DFT results

At the r²SCAN+D3(BJ) level, a sheet of rhombohedral Ga2SeS in R3m, #160 (2 ML) (remark: doubtful) shows a valence band maximum below the vacuum level of 6.2 eV.
At the r²SCAN+rVV10 level, a sheet of rhombohedral SnBiSbTe4 in R3m, #160 (2 ML) (remark: doubtful) shows a valence band maximum below the vacuum level of 5.0 eV.
According to DFT (PBE), the (010) facet of monoclinic Ga2Al2N3As in Cm, #8 (t_film = 8.4 Å) has a valence band maximum below the vacuum level of 4.9 eV.
According to PBE+D3(BJ), a sheet of orthorhombic Sn2S3Se in Pmc21, #26 (2 ML) (remark: doubtful) has a valence band maximum below the vacuum level of 6.1 eV.
According to PBE+D3(BJ), a sheet of InSbTe3 has a valence band maximum below the vacuum level of 5.0 eV.
As measured, BaO (Fm-3m) has an ionisation energy of 5 eV (photoemission threshold). According to SCAN, the (001) facet of rock salt barium oxide (t_film = 8.2 Å) has a valence band maximum below the vacuum level of 3.2 eV.
At the DFT (PBEsol) level, a sheet of WSSe (remark: doubtful) shows a valence band maximum below the vacuum level of 5.8 eV.
At the DFT (PBE) level, the (010) surface of Pt2SSe2Te in Cm (3.8 Å film) shows a valence band maximum below the vacuum level of 4.6 eV.
According to r2SCAN meta-GGA, the (11-20) facet of CuPt-ordered InAlP2 in R3m, #160 (t_film = 8.1 Å) has a valence band maximum below the vacuum level of 5.8 eV.
When WS2 (R3m) is measured, the ionisation energy is 5.74 eV (film, 1 layer). At the HSE06 hybrid DFT level, a sheet of tungstenite (tungsten disulfide) in P63/mmc, #194 (2 ML) shows a valence band maximum below the vacuum level of 5.8 eV.
According to WC, the (010) facet of monoclinic GeSi2N4 in P21/m, #11 (t_film = 7.5 Å) has a valence band maximum below the vacuum level of 5.9 eV.
According to HSE06@PBE, a sheet of monoclinic MgSn3O4 in Cm, #8 (layer count 1) (remark: doubtful) has a valence band maximum below the vacuum level of 4.0 eV.
According to DFT (PBE), a (10-10) film of cadmium selenide (about 15 Å thick, with sulfur in place of the outermost selenium) has a valence band maximum below the vacuum level of 5.8 eV.
When SiO2 (amorphous) is measured, the ionisation energy is 9.4 eV. At the revPBE level, the (110) surface of orthorhombic tridymite (SiO2) in C2221 (4.4 Å film) shows a valence band maximum below the vacuum level of 7.9 eV.
At the HSE06 hybrid DFT level, the (11-20) surface of Mg2CdZnO4 in P3m1 (6.6 Å film) shows a valence band maximum below the vacuum level of 6.7 eV.
According to DFT (PBE), the (010) facet of orthorhombic BaAg2TiSe4 in I222, #23 (t_film = 7.5 Å) has a valence band maximum below the vacuum level of 5.6 eV.